Calculated properties

With r²SCANh, we obtain for MgLaCaSbO6 (space group P21, #4) a calculated Eg of 5.55 eV.
With DFT-r2SCAN, we obtain for In3CuSb2Te2 (space group P-4m2, #115) (remark: without scattering by electrons) a lattice thermal conductivity along the a axis at room temperature from the Boltzmann transport equation with r2SCAN of 7.39 W/mK, a κL along b at room temperature (r2SCAN, phonon BTE) of 7.39 W/mK, a lattice thermal conductivity along the c axis at room temperature (BTE, r2SCAN) of 5.59 W/mK, an isotopically pure average lattice thermal conductivity at room temperature (r2SCAN, BTE) of 6.84 W/mK and a lattice contribution to the thermal conductivity at room temperature, maximized over direction (Boltzmann equation, r2SCAN functional) of 7.39 W/mK.
Calculations on Sr3In2Ge (space group Cmcm) with isotropic Eliashberg theory in r²SCAN yield a r2SCAN-based isotropic Migdal–Eliashberg critical temperature corrected for spin-orbit interaction where applicable of 0.0 K.
With DFT-r2SCAN, we obtain for TaZr4N4 (space group I4/m, #87) a formation enthalpy of -1.66 eV atom⁻¹.
Calculations on PbSnO3 (lead metastannate) (space group R-3, #148) with HSE06+D3 yield a calculated direct gap Eg^dir of 4.26 eV and a density of 7.70 g/cm³. When PbSnO3 (phase not stated) is measured, the density is 8.1 g/cm³. When PbSnO3 (Fd-3m) is measured, the band gap is 2.8 eV (powder, UV-vis diffuse reflectance).
With Boltzmann equation in r²SCAN, we obtain for AgSmO2 (space group R-3m, #166) an off-diagonal share of the lattice thermal conductivity at room temperature from r2SCAN Boltzmann transport of 1.35 %, a ratio of largest to smallest principal lattice thermal conductivity at room temperature from the phonon Boltzmann equation at the r²SCAN level of 1.03, a 300 K lattice thermal conductivity (LTC) in the lowest-κ direction from r2SCAN Boltzmann transport calculations of 8.14 W/mK, a mean phonon Γ/ω at room temperature (r2SCAN BTE) of 2.14 % and a mean phonon thermal conductivity at room temperature calculated with the r2SCAN functional of 8.29 W/mK.
Calculations on ordered Mg0.75Cd0.25Se (space group Pmn21, #31) (temperature: 300) with Boltzmann equation in r²SCAN yield a mean phonon thermal conductivity at room temperature calculated with the r2SCAN functional of 6.67 W/mK, a 300 K lattice thermal conductivity (LTC) in the lowest-κ direction from r2SCAN Boltzmann transport calculations of 5.90 W/mK, a ratio of largest to smallest principal lattice thermal conductivity at room temperature from the phonon Boltzmann equation at the r²SCAN level of 1.25, a mean phonon Γ/ω at room temperature (r2SCAN BTE) of 0.92 % and an off-diagonal share of the lattice thermal conductivity at room temperature from r2SCAN Boltzmann transport of 1.61 %.
With r²SCAN, for the best-conducting or the mean polarisation, we obtain for VTa2C3 (space group C2/m, #12) (remark: above a zero of ε1 at 2.12 eV that is too damped to count) an energy of the lowest-lying plasmon mode for the most conducting or the mean polarization of 23.68 eV.
Calculations on InZnGeAs3 (space group Cm, #8) with r²SCAN+rVV10 yield a net spin moment of 0.00 μ_B/atom.
With DFT-r2SCAN, we obtain for AuAgSe2 (space group P21/c, #14) a shear modulus of 14 GPa and a tensile modulus of 38 GPa.
Calculations on B19 MoRh (space group Pmma) with G0W0@r²SCAN yield a τe at 2 eV (G₀W₀) of 8.6 fs, an electron λ_inel (2 eV, G₀W₀) of 3.4 nm, an electron λ_inel (5 eV, G₀W₀) of 1.7 nm, an inelastic lifetime τ of 2 eV holes in the G0W0 approximation of 6.6 fs and a hole λ_inel (2 eV, G₀W₀) of 2.0 nm.
Calculations on an In3Sb2Te(011) slab (space group Immm, #71) with r²SCAN+rVV10 yield a surface energy σ of 0.55 J m⁻².
With r²SCAN+rVV10, for the best-conducting or the mean polarisation, we obtain for Al2Zr4S (space group Amm2, #38) (remark: above a zero of ε1 at 4.70 eV that is too damped to count) an energy of the lowest-lying plasmon mode for the most conducting or the mean polarization of 17.18 eV.
Calculations on WVCa2O6 (space group P21/c, #14) with DFT-r2SCAN yield a bulk modulus K of 167 GPa.
Calculations on GGG garnet with DFT-r2SCAN yield a lowest zone-centre optical mode frequency of 84 cm-1.
Calculations on MnLaN3 (space group C2/m, #12) with DFT-r2SCAN yield a net spin moment of 0.00 μ_B/atom.
Calculations on AuYSi (space group P63/mmc, #194) with Meep, on r²SCAN yield a dense L/S contrast of the mask of 93.4 % and a two-pitch best-focus delta of the mask of 9.4 nm.
With r²SCAN+U, we obtain for CuCd2P2O8 (space group P-1, #2) a calculated direct gap Eg^dir of 1.90 eV.
With r²SCANh, we obtain for V6Fe4Mg3O24 (space group P-1, #2) a net spin moment of 0.00 μ_B/atom.
Calculations on a Ba3As2P(10-12) slab (space group P-62m, #189) with r²SCAN+rVV10 (remark: may be polar) yield a surface energy σ of 0.74 J m⁻².
Calculations on Cd2Au3Ba (space group Cmcm, #63) with DFT-r2SCAN yield a formation enthalpy of -0.53 eV atom⁻¹.
With DFT-r2SCAN, we obtain for MoLuO4 (space group C2/c, #15) a highest magnetic moment on any atom of 0.46 μB, a μ_0M_s of 0.00 T and an E(lowest non-FM order) − E(FM) of -2 meV per magnetic atom.
With DFT-r2SCAN, we obtain for BiNdO2Cl2 (space group P4mm, #99) a mean atomic volume of 18.6 Å3/atom.
Calculations on Zr4MgO9 (space group C2/m, #12) with DFT-HSE06 yield a calculated Eg of 5.31 eV.
Calculations on Zn9Ni3Zr (space group C2/m, #12) with DFT-r2SCAN yield a 300 K resistivity of 8-nm-wide square nanowires from r2SCAN, corrected for spin-orbit interaction where applicable of 42.7 uOhm cm, a r2SCAN Drude scattering time τ of electrons at room temperature, including any SOC correction of 12.8 fs, a r2SCAN Ziman electron-phonon resistivity at 77 K, SOC-corrected where applicable of 5.01 uOhm cm, an unscreened free-carrier plasma energy (r2SCAN meta-GGA, any SOC correction included) of 3.67 eV, a r2SCAN phonon-limited temperature coefficient of resistivity α at room temperature with any correction for spin-orbit coupling of 0.354 % per K and a ratio of worst-direction to best-direction resistivity in r2SCAN, after any SOC correction of 1.28.
With DFT-r2SCAN, we obtain for Ba2BiIrO6 (space group R-3) (remark: the magnetic order is undecided) a highest magnetic moment on any atom of 0.88 μB, a μ_0M_s of 0.15 T, a spin polarization ratio at the Fermi energy (absolute value) of 100 % and an E(lowest non-FM order) − E(FM) of -3 meV per magnetic atom.
Calculations on Pt5Nb (space group Cmmm, #65) with linear response in r²SCAN yield an e-ph coupling parameter λ from the r²SCAN meta-GGA of 0.32.
With DFT-r2SCAN, we obtain for chalcopyrite magnesium germanium diarsenide a density of 4.16 g/cm³, an E_hull (compound itself excluded from the hull) of 8 meV/atom and a cohesive energy per atom of 3.19 eV atom⁻¹.
With Boltzmann equation in the hybrid HSE06, with Zn's mass set to 24.3, we obtain for ZnMg2Te3 (space group Cc, #9) (temperature: 300, mass of: Zn, mass: 24.3) a HSE06 Boltzmann-transport mean phonon thermal conductivity at room temperature with mass substitution on one element of 12.89 W/mK, a κL along the highest-κL direction with one element's mass modified (BTE, HSE06, 300 K) of 13.88 W/mK, a lowest directional κL at room temperature from the HSE06 phonon Boltzmann transport equation with one element's mass modified of 11.78 W/mK, a ratio of maximum to minimum directional lattice thermal conductivity at room temperature from the Boltzmann transport equation with HSE06 and a modified atomic mass for one element of 1.18, an average κL without isotope scattering at room temperature (HSE06 BTE, one element's mass modified) of 13.42 W/mK and a mean frequency-normalised phonon broadening at room temperature from HSE06 Boltzmann transport with one element's atomic mass artificially changed of 0.90 %.
Calculations on Cr4InLiS8 (space group F-43m, #216) with r²SCAN, with HSE06's ε∞ yield a maximum phonon frequency ω_max at Γ (with NAC) of 404 cm-1 and a highest principal index of refraction of 2.66.
Calculations on AlLu3O6 (space group R-3, #148) with DFT-r2SCAN yield a lattice thermal conductivity along the a axis at room temperature from the Boltzmann transport equation with r2SCAN of 11.96 W/mK, a κL along b at room temperature (r2SCAN, phonon BTE) of 11.96 W/mK, a lattice thermal conductivity along the c axis at room temperature (BTE, r2SCAN) of 10.62 W/mK, a Λ50 at room temperature (phonon BTE, r2SCAN) of 127.7 nm, an isotopically pure average lattice thermal conductivity at room temperature (r2SCAN, BTE) of 11.52 W/mK and a four-phonon contribution to the total scattering rate of heat-carrying phonons at room temperature (BTE, r2SCAN) of 2.1 %.
With DFT-r2SCAN, we obtain for Mn3W2Si (space group P63/mmc, #194) a ratio of the second-largest to the largest principal plasma energy of 0.81, a flat-surface solar absorptance of 40 %, a light transmittance τv of a layer of thickness 200 nm under daylight illumination of 0.00 %, a LSPR quality factor −ε′/ε″ (λ = 555 nm) of 0.04, a reflectance R at λ = 555 nm of 58 % and a reflectance difference between polarizations at 555 nm of 4 points.